DFT results

According to optB88-vdW, AuIF6 in Immm (remark: without LO-TO splitting) has an ω_max(Γ) of 426 cm⁻¹.
According to MACE-MPA-0 (machine-learned potential), cubic MgTaRh₂ in Fm-3m has a Voigt–Reuss–Hill shear modulus of 28.92 GPa, a Hill-averaged Young's modulus of 82.13 GPa, a c11 of 173.0 GPa, a c12 of 170.4 GPa, a c44 of 90.12 GPa and a Voigt-Reuss-Hill Poisson ratio ν_VRH of 0.420.
At the DFT-LDA level, orthorhombic W₃CrB₄ in Imm2 (uniaxially strained by +1.5% along [100]) shows an electronic density of states near the Fermi level (within about 0.2 eV) of 0.465 states/eV per atom.
According to Hartree-Fock, triclinic ordered PtSe₀.₁₂₅S₀.₈₇₅ in P1 (uniaxially strained by +0.8% along [010]) has a calculated bandgap energy of 9.00 eV.
At the HSE06+D3(BJ) level, C24H16 in P21 (at 8 GPa) shows a calculated Eg^dir of 0.661 eV and a harmonic average of the effective mass of holes over crystal directions of 1.022 m₀. Experiment gives C24H16 (P21) an optical gap of 2.21 eV (film, UV-vis absorption onset).
According to PBEsol+DMFT, FeAu2In in Pmmm has a highest long-lived on-site d-electron moment in the paramagnetic (PM) phase of 2.427 Bohr magnetons and a largest instantaneous d-shell moment m_inst of 2.630 Bohr magnetons.
At the r2SCAN+rVV10 level, trigonal SnSi₂C₃ in P3m1 shows an electronic density of states near the Fermi level (within about 0.2 eV) of 0.201 states/eV per atom.
At the DFT (PBEsol) level, tetragonal NdPd₂Ge₂ in I4/mmm shows a formation energy from the elements of -0.81 eV atom⁻¹.